DFT results

Within DFT (LDA), NaAlTe2 (I4/mcm) is found to have a volume of 27.5 Å³ per atom.

CoNiCuAl (I-4m2) was studied in DFT-PBEsol, where its calculated electronic band gap equals 0.00 eV.

LuYAl2O6 (R32) (+1.5% biaxial strain in the (10-10) plane) was studied in PET-MAD-S 1.6 (machine-learned potential) (remark: doubtful: the cells may differ in a second way, such as a distortion that only some of them made, so their differences needn't come from the stated change), where its elastic strain energy equals 1.851 meV per atom and its average in-plane normal stress (+ tensile, − compressive) equals 4.045 GPa.

Within PW91, WNbC2 (Pmm2) (same cell size and shape as WVC2) is found to have a calculated electronic band gap of 0.00 eV.

InAlSb2 (P3m1) (-0.75% strain applied along the [11-20] axis) was studied in DFT-r2SCAN, where its elastic strain energy equals 0.410 meV per atom and its uniaxial stress (tension positive) equals -0.553 GPa.

PtNi3Si4 (Cmc21) (-1.6% strain applied along the [010] axis) was studied in DFT-PBE, where its cell parameter a equals 6.879 Å, its lattice parameter b equals 11.35 Å, its unit cell dimension c equals 5.325 Å, its density equals 7.728 g/cm³, its average nearest-neighbor distance ⟨dNN⟩ equals 2.320 Å and its minimum first-shell coordination distance d_min of Ni equals 2.303 Å.

FeTaO4 (Cmmm) was studied in DFT-r2SCAN (remark: not the ground state), where its net magnetization equals 0.83 μB/atom.

Within PET-OMat-S (machine-learned potential), Mo3RuPt2Si3 (P3m1) is found to have a G_VRH of 32.70 GPa, a Hill-averaged Young's modulus of 92.83 GPa, an elastic constant C11 of 251.5 GPa, an elastic constant C12 of 172.7 GPa, an elastic constant C13 of 148.9 GPa and an elastic constant C33 of 280.6 GPa.

Within DFT-PBEsol, Ga3P2As (P-4m2) (+2.25% strain applied along the [100] axis) is found to have a unit cell dimension c of 16.35 Å, a density of 4.527 g/cm³, an average nearest-neighbor distance ⟨dNN⟩ of 2.384 Å, a minimum first-shell coordination distance d_min of Ga of 2.366 Å, a maximum first-shell Ga–neighbour separation r_max of 2.444 Å and a mean transverse strain ε_trans of -0.518 %.

L10 NiCu was studied in SCAN, where its average band velocity magnitude at EF equals 3.255 10⁵ m/s.

Cu4In (P-6m2) was studied in PET-OMat-S (machine-learned potential), where its volume equals 14.4 Å³ per atom.

Ga3AlAs4 (R3m) (+4.5% strain applied along the [1-100] axis) was studied in DFT-PBEsol, where its elastic strain energy equals 15.09 meV per atom and its uniaxial stress (tension positive) equals 4.782 GPa.

InSi2VO8 (I-4m2) was studied in DFT (LDA), where its me* equals 1.86 m0.

Within DFT-PBEsol, LuPb2TaO6 (P4/mmm) (remark: doubtful) is found to have a me* of 0.46 m0.

LaLuAl2O6 (I-42m) (biaxial ε∥ = +1%, (001) plane) was studied in DFT-r2SCAN, where its cell parameter a equals 5.309 Å, its unit cell dimension c equals 7.473 Å, its density equals 7.313 g/cm³, its average nearest-neighbor distance ⟨dNN⟩ equals 1.993 Å, its minimum first-shell coordination distance d_min of La equals 2.477 Å and its maximum first-shell La–neighbour separation r_max equals 2.870 Å.

TiGeO4 (Pmn21) was studied in LDA+U, where its me* equals 0.58 m0.

Ge3Si3N8 (C2) (biaxial ε∥ = -3%, (100) plane) was studied in DFT-PBEsol, where its average in-plane normal stress (+ tensile, − compressive) equals -8.333 GPa.

Within DFT-r2SCAN, VTaNbC3 (P-3m1) (P-3m1-type order, 0% pairs of dissimilar atoms) is found to have a formation energy from the elements of -0.63 eV atom⁻¹.

Within optB88-vdW, Sn2Pd (I4/mmm) is found to have a density of states within about 0.2 eV of the Fermi energy of 0.542 states/eV per atom and an average band velocity magnitude at EF of 7.850 10⁵ m/s.

Fe2CoCu (I4/mmm) was studied in DFT-r2SCAN, where its net magnetization equals 1.80 μB/atom.

Within DFT-PBEsol, dhcp Al (biaxial ε∥ = +3%, (0001) plane) is found to have a volume of 16.7 Å³ per atom. When unstrained Al (Fm-3m) is measured, the volume is 16.60 Å³/atom (diffraction).

Within DFT-r2SCAN, hcp Ti (remark: without LO-TO splitting) is found to have a maximum zone-center phonon frequency (no LO-TO splitting) of 168 cm⁻¹.

Within PBE+D3(BJ), VWSSe3 (P3m1) is found to have a density of 7.377 g/cm³, an average nearest-neighbor distance ⟨dNN⟩ of 2.463 Å, a cell parameter a of 3.247 Å, a unit cell dimension c of 12.42 Å and an average distance from the V site to its 6 nearest neighbors of 2.470 Å.

Al2O3 (R3m) was studied in DFT-PBEsol, where its volume equals 9.1 Å³ per atom. Experiment gives Al2O3 (R-3c) a volume of 8.50 Å³/atom (diffraction).

Ba2SrTi3O9 (Amm2) (biaxial ε∥ = -1.5%, (001) plane) was studied in DFT-PBE, where its hole conductivity effective mass (directional harmonic mean) equals 1.239 m0.

MoReS4 (P-6m2) was studied in rVV10, where its density of states within about 0.2 eV of the Fermi energy equals 0.539 states/eV per atom, its degree of spin polarisation around EF equals 24.55 % and its maximum local spin moment equals 0.377 Bohr magnetons.

Within MACE-MPA-0 (machine-learned potential), ZrSnO4 (Cmmm) (biaxial ε∥ = -3%, (010) plane) (remark: without LO-TO splitting) is found to have a maximum zone-center phonon frequency (no LO-TO splitting) of 777 cm⁻¹.

Within DFT-PBEsol, BaCO3 (C2/m) is found to have a relative total energy (P63/mmc phase taken as zero) of -60.87 meV per atom.

SiSn (P63mc) was studied in DFT-HSE06, where its calculated direct gap Eg,dir equals 0.689 eV.

Within DFT-r2SCAN, Nb2TiVSi4 (Pmm2) (+2.4% strain applied along the [100] axis) is found to have a density of states within about 0.2 eV of the Fermi energy of 0.486 states/eV per atom.

Within PBE+D3(BJ), In2GaAlO6 (Cm) (remark: doubtful: it includes the strain energy of another functional's geometry) is found to have a formation energy from the elements of -1.89 eV atom⁻¹.

ZrSiGe2 (P3m1) was studied in PET-OMAD-S (machine-learned potential), where its lowest q = 0 optical phonon frequency ν_opt (minus sign if imaginary) equals -29.42 cm⁻¹.